crystal; symmetry; case; theory; result; lab value
ScPtPd₂; P4/mmm, #123; under 10 GPa pressure; r²SCAN; lowest zone-center optical phonon frequency (negative if imaginary) 138.8 cm^-1; -
BaSrBi2O2Te3; Cm; -; OFR2; hole eff. mass (directional harmonic avg.) 0.316 mₑ; -
Au₂ZnGeTe₄; I4̄2m, #121; -; r²SCAN; lowest zone-center optical phonon frequency (negative if imaginary) 20.40 cm^-1; -
Sc2O3; C2/m; -; PBEsol; average volume per atom 11.9 Å^3/atom; Sc2O3 (Ia-3): volume = 11.92 Å³/atom (diffraction)